Simulation summary

When W₂N₃I₃ [Pm, monoclinic] is calculated with rVV10, the ΔEf is -0.24 eV/atom.
When CoNi₇Si₂ [I4/mmm, tetragonal] is calculated with r2SCAN meta-GGA (remark: not the ground state; doubtful), the ΔEf is -0.20 eV/atom.
We ran optPBE-vdW on Sr2Ti2O5 [Pmmm] (remark: doubtful: it includes the strain energy of another functional's geometry) and found that its ΔEf is -3.18 eV/atom.
When TiSiC₂ [R3m, rhombohedral] is calculated with HSE06 hybrid DFT (remark: doubtful: it includes the strain energy of another functional's geometry), the ΔEf is 0.41 eV/atom.
When Cs₅CoSeO₂ [P4/mmm, tetragonal] is calculated with DFT (PBEsol), the ΔEf is -1.07 eV/atom.
We ran rVV10 on C₁₄H₁₀N₄O₄ [P-1, triclinic] and found that its ΔEf is -0.27 eV/atom.
We ran r2SCAN meta-GGA on BeAg₂TiTe₄ [Ama2, orthorhombic] and found that its ΔEf is -0.35 eV/atom.
When Ge₃Si₇ [Cm, monoclinic] is calculated with r2SCAN-L (remark: doubtful: it includes the strain energy of another functional's geometry), the ΔEf is 0.01 eV/atom.
When Ga3AlBN5 [R3m] is calculated with r2SCAN+SOC, the ΔEf is -0.74 eV/atom.
When CoPt₆Ni₅ [Immm, orthorhombic] is calculated with DFT (PBEsol), the ΔEf is -0.09 eV/atom.
We ran DFT (PBEsol) on Ir₄Zn₃In₃ [P2/m, monoclinic] and found that its ΔEf is -0.03 eV/atom.
We ran r2SCAN+D3(BJ) on TiTa₂WS₈ [P2/m, monoclinic] and found that its ΔEf is -1.20 eV/atom.
When SrCaMo₂O₈ [I-4, tetragonal] is calculated with vdW-DF-C09 (remark: doubtful: it includes the strain energy of another functional's geometry), the ΔEf is -2.81 eV/atom.
We ran r2SCAN+D3(BJ) on Li2TiI6 [P-31m] and found that its ΔEf is -1.34 eV/atom.
We ran rev-vdW-DF2 on ZrSn₂S₄Se₂ [Cm, monoclinic] and found that its ΔEf is -0.80 eV/atom.
When Lu4Sn3GeO14 [R-3m] is calculated with DFT (PBEsol), the ΔEf is -2.66 eV/atom.
When SrMgZnSi₂ [P4₂/mmc, tetragonal] is calculated with HSE06 hybrid DFT (remark: doubtful: it includes the strain energy of another functional's geometry), the ΔEf is -0.31 eV/atom.
When SnReS₄ [P2/m, monoclinic] is calculated with rev-vdW-DF2, the ΔEf is -0.41 eV/atom.
When Y₂ScInN₄ [C2/m, monoclinic] is calculated with LAK (remark: doubtful: it includes the strain energy of another functional's geometry), the ΔEf is -1.41 eV/atom.
When Co₂Pt₂Ni [Imm2, orthorhombic] is calculated with PET-OMat-S (machine-learned potential), the ΔEf is -0.04 eV/atom.
When Au4MnS4 [I-42m] is calculated with DFT (PBEsol), the ΔEf is 0.06 eV/atom.
We ran WC on Pb₃Ge₅Se₂Te₆ [Cm, monoclinic] (remark: doubtful: it includes the strain energy of another functional's geometry) and found that its ΔEf is -0.22 eV/atom.
When Ni5In2Bi [I4/mmm] is calculated with r2SCAN meta-GGA, the ΔEf is 0.14 eV/atom.
We ran OFR2 on Nb₄MoGa [P4/mcc, tetragonal] and found that its ΔEf is 0.08 eV/atom.
We ran r2SCAN meta-GGA on In2Al4N3As3 [Cm] and found that its ΔEf is -0.59 eV/atom.
When CuBiO2 [P21/m] is calculated with r2SCAN meta-GGA, the ΔEf is -1.00 eV/atom.
When SrCl2 [P63/mmc] is calculated with r2SCAN meta-GGA, the ΔEf is -2.67 eV/atom. Experimentally, SrCl2 (Fm-3m) has a formation enthalpy of -829 kJ/mol (298 K).
When CdPO₂F [P2₁/m, monoclinic] is calculated with r2SCAN+D3(BJ), the ΔEf is -1.77 eV/atom.
When brannerite (UTi₂O₆) is calculated with DFT (PBEsol), the ΔEf is -3.19 eV/atom. Experimentally, UTi2O6 (C2/m) has a formation enthalpy of -2978 kJ/mol (for the composition U₀.₉₇Ti₂.₀₃O₆, at 298 K, by oxide melt solution calorimetry).
We ran GAM on CoNi₃Au₂Sn₈ [Pm, monoclinic] (remark: doubtful: it includes the strain energy of another functional's geometry) and found that its ΔEf is -0.05 eV/atom.
We ran RPA@PBEsol on VRu₄Ge₃ [I4/mmm, tetragonal] (remark: doubtful: it includes the strain energy of another functional's geometry) and found that its ΔEf is -0.32 eV/atom.
When MoTi₂SnS₈ [P3m1, trigonal] is calculated with r2SCAN-L (remark: doubtful: it includes the strain energy of another functional's geometry), the ΔEf is -1.00 eV/atom.